{"compound": "SrCu4As2", "space_group": "R-3m, rhombohedral", "method": "DFT (PBE)", "volume [Å³/atom]": 17.3, "expt.": "volume = 17.08 Å³/atom (diffraction)"}
{"compound": "Ag2Te", "space_group": "Pm-3m, cubic", "method": "DFT (PBE)", "volume [Å³/atom]": 97.8, "expt.": "Ag2Te (P21/c): volume = 22.56 Å³/atom (297 K, diffraction)"}
{"compound": "NdNi2O4", "space_group": "I4_1/a, tetragonal", "method": "DFT (PBE)", "volume [Å³/atom]": 11.5}
{"compound": "NbBr4", "space_group": "C2/m, monoclinic", "method": "r²SCAN+D4", "volume [Å³/atom]": 29.6, "expt.": "volume = 28.93 Å³/atom (298 K, diffraction)"}
{"compound": "CoMn2Fe3O8", "space_group": "Cm, monoclinic", "method": "r2SCAN meta-GGA", "volume [Å³/atom]": 10.6}
{"compound": "Hf2Ti4ZnAl", "space_group": "I4/mmm", "method": "r2SCAN meta-GGA", "volume [Å³/atom]": 17.5}
{"compound": "Mg2NiH4", "space_group": "C2/c, monoclinic", "method": "r2SCAN meta-GGA", "volume [Å³/atom]": 9.5, "expt.": "Mg2NiH4 (C2/m): volume = 9.81 Å³/atom (diffraction)"}
{"compound": "LaHfNbO6", "space_group": "Imm2, orthorhombic", "method": "r2SCAN meta-GGA", "volume [Å³/atom]": 11.8}